Compound  Symmetry  System  experiment  Theory  Remark  Mean atomic volume [Å³/atom]
FePtRhGe  F-43m, #216  -  -  HSE06 hybrid DFT  doubtful  14.1
Ba2CuAgCd2S5  Cm  +2.25% biaxial strain in the (001) plane  -  r²SCAN+D3(BJ)-ATM  -  23.9
Sc4CS3  Cmmm, #65  -  -  r²SCAN+rVV10  -  16.4
AlInAsBi  Pmm2, #25  -  -  PET-MAD-S 1.6 (machine-learned potential)  -  30.0
TaP (tantalum phosphide)  Pnma, #62  -  -  HSE06 hybrid DFT  -  15.9
ordered Al0.5Ga0.5Te  P4/mmm, #123  -  -  AM05  -  24.3
PdRh2  I4/mmm  -  -  MS2  -  13.9
LiScPtSn  F-43m, #216  -  -  r2SCAN meta-GGA  -  17.1
SiSSe  P2_1/c, #14  -  -  DFT-LDA  -  23.4
ordered AlP0.4As0.6  C2, #5  -  -  DFT (PBEsol)  -  21.8
PtAg3  Pm-3m, #221  -  -  HSE12s  -  16.9
Co2Al2SiGe  Imma  -  -  HISS  -  13.5
Ag2GeTe2S  Cmc2_1, #36  -  -  r2SCAN meta-GGA  -  28.0
ZnIn2Se4 (zinc indium selenide)  R3m, #160  -  ZnIn2Se4 (I-4): volume 26.60 Å³/atom (diffraction)  SevenNet-l3i5+D3(BJ) (machine-learned potential)  -  26.3
AgTeF6  Fm-3m, #225  (111) in-plane biaxial strain of +0.8%  -  MS-B86bl  -  20.9
Cu2MgSiS3Te  Cm, #8  -  -  r2SCAN meta-GGA  -  20.6
Li2CdSnS4  I-42m  -1.5% biaxial strain in the (001) plane  unstrained Li2CdSnS4 (Pmn21): volume 22.48 Å³/atom (296 K, diffraction)  r2SCAN meta-GGA  -  22.4
Si3CGe2  I-4m2  -3.6% uniaxial strain along [110]  -  PET-OMAD-S (machine-learned potential)  -  16.7
In5NP3As  Imm2, #44  -  -  HISS+SOC  -  23.2
BiSb3O8  C2  +2% biaxial strain in the (001) plane  -  DFT (PBEsol)  -  13.2
CaPdAl6  P4/mmm, #123  (001) in-plane biaxial strain of -0.8%  -  HSE06 hybrid DFT  -  19.2
chalcopyrite zinc tin nitride  I-42d, #122  (001) in-plane biaxial strain of +1%  -  r²SCAN+D3(BJ)  -  13.4
ZnB2GeO6  R-3, #148  -  -  SevenNet-0 (machine-learned potential)  -  9.1
Ba3SrBr4I4  I4mm  -  -  r2SCAN meta-GGA  -  38.1
CsRbCd2P2  P4mm, #99  (001) in-plane biaxial strain of -0.8%  -  HSE06 hybrid DFT  -  29.1
Zr2NiSb  Amm2, #38  -  -  DFT (PBEsol)  -  19.2
Zr2TaN3  C2/m, #12  -  -  r²SCAN+rVV10  -  11.5
B2NP  P-4m2, #115  (110) in-plane biaxial strain of -1.2%  -  r2SCAN meta-GGA  -  8.4
Sr4N2HBr  R-3m  -  -  MS1  -  22.6
InN  F-43m  -  InN (P63mc): volume 15.39 Å³/atom (diffraction)  r2SCAN meta-GGA  -  15.6
L12 Pt3Sn  Pm-3m  -  volume 16.00 Å³/atom (diffraction)  HSE06 hybrid DFT  -  16.2
β-mercuric sulfide  F-43m, #216  uniaxially strained by +1% along [001]  unstrained HgS (F-43m): volume 25.05 Å³/atom (diffraction)  Stillinger-Weber (force field)  -  25.2